First-principles data

Crystal & Symmetry & System & experiment & Method & Remark & Result \\
\hline
Hf$_{2}$NbSe$_{2}$Te$_{4}$ & No. 156 & +1.5% uniaxial strain along [11-20] & - & HSE06+D3(BJ) & - & density of states within about 0.2 eV of the Fermi level 0.330 states/eV per atom; energy relative to the unstrained cell 1.435 meV/atom; uniaxial stress, positive in tension 1.288 GPa \\
SrAs$_{2}$O$_{6}$ & No. 162 & - & - & BLYP & - & volume 13.4 Å³/atom \\
La$_{2}$PdSn$_{3}$ & No. 8 & - & - & r²SCAN & - & density of states within about 0.2 eV of the Fermi level 0.548 states/eV per atom; Drude plasma energy (mean over directions) 1.828 eV; resistivity times mean free path, ρλ (mean over directions) 42.83 10⁻¹⁶ Ω m² \\
MgY$_{4}$Se$_{7}$ & No. 8 & +1% uniaxial strain along [010] & - & MACE-MPA-0 (machine-learned potential) & - & energy relative to the unstrained cell 0.761 meV/atom; uniaxial stress, positive in tension 0.952 GPa \\
InGaAlN$_{3}$ & No. 36 & - & - & r²SCAN & - & formation energy -0.75 eV/atom \\
Rb2PdCl3Br & Amm2 & - & - & PET-MAD-S 1.6+D3(BJ) (machine-learned potential) & - & bulk modulus 14 GPa \\
Ca$_{2}$NH & No. 164 & - & - & HISS+SOC & - & lowest optical phonon at the zone centre (negative if imaginary) 80.68 cm⁻¹ \\
MgHgGe$_{2}$As$_{3}$P & No. 1 & - & - & HISS & - & electron effective mass 0.09 m_e \\
SrAu$_{4}$P$_{2}$ & No. 166 & - & - & r²SCAN & - & calculated band gap 0.00 eV \\
K3In2Cl5 & I4/mmm & - & - & PET-OMat-S (machine-learned potential) & - & shear modulus (Hill average) 7.81 GPa; Young's modulus (Hill average) 20.12 GPa; elastic constant C11 25.50 GPa; elastic constant C12 15.55 GPa; elastic constant C13 6.22 GPa; elastic constant C33 35.78 GPa \\
Sr$_{2}$AuP & No. 166 & - & - & r²SCAN & - & calculated band gap 0.58 eV \\
Ag$_{3}$AlIn$_{2}$Te$_{6}$ & No. 5 & - & - & LDA & - & volume 31.0 Å³/atom \\
Ga$_{3}$PAsSb & No. 8 & - & - & r2SCANh & - & volume 23.7 Å³/atom \\
In$_{5}$GaS$_{8}$ & No. 82 & at 4 GPa & - & HSE06 & - & calculated band gap 0.00 eV \\
SrAgZnGa & No. 160 & - & - & BEEF-vdW & - & density of states within about 0.2 eV of the Fermi level 0.498 states/eV per atom; mean Fermi velocity 5.539 10⁵ m/s \\
BeCd3O4 & I-42m & - & - & MS-PBEl & - & formation energy -1.29 eV/atom \\
Cs$_{2}$LiScCl$_{6}$ & No. 225 & - & Cs2LiScCl6 (R-3m): volume 27.66 Å³/atom (diffraction) & r²SCAN & - & volume 27.1 Å³/atom \\
LiTaOsGe & No. 216 & - & - & PET-OMat-S+D3(BJ) (machine-learned potential) & - & bulk modulus 199 GPa \\
Re3Si4 & I4/mmm & - & - & HISS+SOC & - & density of states within about 0.2 eV of the Fermi level 0.290 states/eV per atom \\
WRuAg$_{2}$ & No. 63 & - & - & GGA-PBEsol & without LO-TO splitting & highest zone-center phonon 257 cm-1 \\
YGa & No. 63 & - & - & HSE06 & without LO-TO splitting & highest zone-center phonon 209 cm-1 \\
BaInN & No. 129 & - & - & HSE06 & - & volume 23.9 Å³/atom \\
CaAgCl$_{3}$ & No. 162 & - & - & r²SCAN & without LO-TO splitting & highest zone-center phonon 240 cm-1 \\
NbGa$_{3}$ & No. 139 & -0.8% uniaxial strain along [001] & - & HSE06 & without LO-TO splitting & highest zone-center phonon 249 cm-1 \\